Simulation summary

1. Hg knocked out of GaP at −1.72% strain: PBEsol Born-Oppenheimer dynamics threshold displacement energy (TDE) 6.77 eV
2. Cs3Tl2Cl9 (P-3m1): DFT-HSE06 calculated minimum direct energy gap 1.86 eV
3. epsilon-niobium nitride: DFT-r2SCAN formation energy from the elements -1.09 eV per atom [expt.: NbN (hexagonal): formation enthalpy -55.9 kcal/mol (298 K)]
4. MgNiSn (Pnma): DFT-r2SCAN total magnetic moment per atom 0.00 Bohr magnetons per atom
5. zinc hydroxide (Zn(OH)2) (P2_1/c): r²SCAN+rVV10 formation energy from the elements -1.25 eV per atom [expt.: Zn(OH)2 (amorphous): formation enthalpy -150.5 kcal/mol (298 K)]
6. Li2BaGeS4 (I-42m): r²SCAN+rVV10 total magnetic moment per atom 0.00 Bohr magnetons per atom
7. LuOsB4 (Cmmm), H at an interstitial site: DFT-r2SCAN binding energy of an extra hydrogen atom to the host lattice -1.31 eV, effective volume of one added hydrogen atom 2.7 Å³, difference in total cell magnetic moment (with minus without one interstitial H atom) 0.00 Bohr magnetons
8. Pd3H4 (111) surface (Fm-3m): r²SCAN+rVV10 specific surface energy 0.99 J/m²
9. GdPd (130) surface (Cmcm): PET-MAD MLIP transition-state energy for N2 dissociation on MLIP-relaxed structures 0.15 eV, non-dissociative N2 adsorption energy for structures optimised and evaluated with a machine-learning interatomic potential -1.31 eV, N2 dissociation final-state energy E_FS (adjacent fragments, ML potential energies and geometries) 0.07 eV
10. CsKZrO3 (C2/m): a hybrid's calculation of manganese's light (HSE06 ΔSCF on r²SCAN+U's structure, scaled to measurement) photon energy of the ²E_g → ⁴A_2g line of tetravalent manganese 1.98 eV
11. Pd3Te2 (100) surface (Cmcm): DFT-r2SCAN specific surface energy 0.58 J/m²
12. Mg2(terephthalate)(terephthalate)(tetrazine): PBE-D4 E_bind(CF4) 20.1 kJ/mol, E_bind(CHF3) 35.0 kJ/mol, LCD 9.22 angstrom, largest free sphere diameter 7.2 angstrom
13. CaTm4Pd2Pb (I4/mcm): DFT-r2SCAN (remark: 4f levels left out) calculated energy band gap 0.00 eV
14. PtBiSb (Pca2_1): r²SCAN+rVV10 formation energy from the elements -0.39 eV per atom
15. Y2ThCu4 (Imm2): DFT-r2SCAN largest site-resolved magnetic moment 0.09 Bohr magnetons, magnetic polarization J 0.04 T, magnitude of the spin polarisation P at the Fermi energy 1 %, energy of the lowest non-ferromagnetic order relative to the ferromagnetic state 5 meV per magnetic atom
16. In3SnBr5 (P-1): r²SCAN+rVV10 total magnetic moment per atom 0.00 Bohr magnetons per atom